Calculated properties

Mg2SnGeO6 (Cm, no. 8) was studied in DFT (PBEsol), where its E_form equals -2.0 eV/atom. PbGe5 (P21) was studied in SCAN, where its E_form equals 0.2 eV/atom. Within PBE+D3(BJ), Ag2P2Te3S3 (Cm, no. 8) (remark: doubtful: it includes the strain energy of another functional's geometry) is found to have an E_form of 0.0 eV/atom. beta-Nb2N (P-31m) was studied in DFT (PBEsol), where its E_form equals -1.1 eV/atom. In the lab, it shows a formation enthalpy of -255.6 kJ/mol (298.15 K, combustion bomb calorimetry). A two-dimensional crystal of NbWS4 (Cm, no. 8) (1-layer-thick film) was studied in DFT-LDA (remark: doubtful: it includes the strain energy of another functional's geometry), where its E_form equals -1.1 eV/atom. Cu5Ag3 (I4/mmm, no. 139) was studied in DFT-LDA, where its E_form equals 0.1 eV/atom. Within DFT-LDA, Mg2Zn2SiGeO8 (Imm2, no. 44) (remark: doubtful: it includes the strain energy of another functional's geometry) is found to have an E_form of -2.4 eV/atom. Within r2SCAN meta-GGA, Cs3KPt2C4 (P3m1, no. 156) (remark: doubtful: it includes the strain energy of another functional's geometry) is found to have an E_form of -0.2 eV/atom. wurtzite AlN was studied in DFT (PBE), where its E_form equals -1.5 eV/atom. Measurements on AlN (P63mc) find a formation enthalpy of -76.47 kcal/mol, or -1.658 eV/atom (single crystal, 298.15 K, direct nitridation calorimetry). Pt2GeSi (Pmma, no. 51) was studied in DFT (PBEsol) (remark: doubtful: it includes the strain energy of another functional's geometry), where its E_form equals -0.5 eV/atom. Within PET-OMat-S (machine-learned potential), Ni3RuAl4 (Im-3m, no. 229) is found to have an E_form of -0.7 eV/atom. Al5In3P4As4 (P1) was studied in SCAN (remark: doubtful: it includes the strain energy of another functional's geometry), where its E_form equals -0.5 eV/atom. ZnInAlS4 (R3m, no. 160) was studied in PET-MAD-S 1.6 (machine-learned potential), where its E_form equals -1.0 eV/atom. Within DFT (PBEsol), LaIrCd (P-62m, no. 189) is found to have an E_form of -0.5 eV/atom. NbCr2Ga (Ama2) was studied in PET-OMat-S (machine-learned potential), where its E_form equals 0.0 eV/atom. Within optB88-vdW, La4CrWO12 (Amm2, no. 38) (remark: doubtful: it includes the strain energy of another functional's geometry) is found to have an E_form of -3.2 eV/atom. CsK5Cl6 (C2/m) was studied in PBEsol+D3(BJ) (remark: doubtful: it includes the strain energy of another functional's geometry), where its E_form equals -2.1 eV/atom. A two-dimensional crystal of rhombohedral ZnIn2S4 (R3m, no. 160) (1-layer-thick film) was studied in PBE+D3(BJ), where its E_form equals -0.6 eV/atom. Within r2SCAN meta-GGA, La2Zn6PbSi3 (P-6m2, no. 187) is found to have an E_form of -0.1 eV/atom. 2H-GaS was studied in PBE+D3(BJ), where its E_form equals -0.7 eV/atom. As measured, GaS (P63/mmc) has a formation enthalpy of -209.2 kJ/mol (298 K). Within MACE-MPA-0 (machine-learned potential), GeSiO4 (Cmmm, no. 65) is found to have an E_form of -2.3 eV/atom. Within DFT (PBEsol), K5Ba2Sb3 (I4/mmm, no. 139) is found to have an E_form of -0.6 eV/atom. Within DFT (PBEsol), In2PAs (Cm) (remark: doubtful: it includes the strain energy of another functional's geometry) is found to have an E_form of -0.2 eV/atom. TaW2 (Fmmm, no. 69) was studied in PET-OMat-S (machine-learned potential), where its E_form equals -0.1 eV/atom. Within DFT-LDA, MoSeTe (Pm, no. 6) is found to have an E_form of -0.4 eV/atom. Within DFT-LDA, a two-dimensional crystal of ScSbSeTe2 (R3m, no. 160) (1-layer-thick film) (remark: doubtful: it includes the strain energy of another functional's geometry) is found to have an E_form of -0.6 eV/atom. Within DFT (PBEsol), Ga4AlP5 (Imm2) (remark: doubtful: it includes the strain energy of another functional's geometry) is found to have an E_form of -0.4 eV/atom. CuAgZn4In2Se8 (Amm2, no. 38) was studied in DFT (PBEsol), where its E_form equals -0.5 eV/atom. SrHBr (P4/nmm) was studied in r2SCAN meta-GGA, where its E_form equals -1.7 eV/atom. SnGe2S4O2 (P1, no. 1) was studied in DFT (PBEsol), where its E_form equals -0.7 eV/atom. Within PBEsol+SOC, MgTe (F-43m, no. 216) (remark: doubtful: it includes the strain energy of another functional's geometry) is found to have an E_form of -0.8 eV/atom. Experiment gives MgTe (P63mc) a formation enthalpy of -208 kJ/mol (powder, tabulated experimental enthalpy). Within DFT (PBEsol), InGaAl2O6 (Cm) is found to have an E_form of -2.4 eV/atom.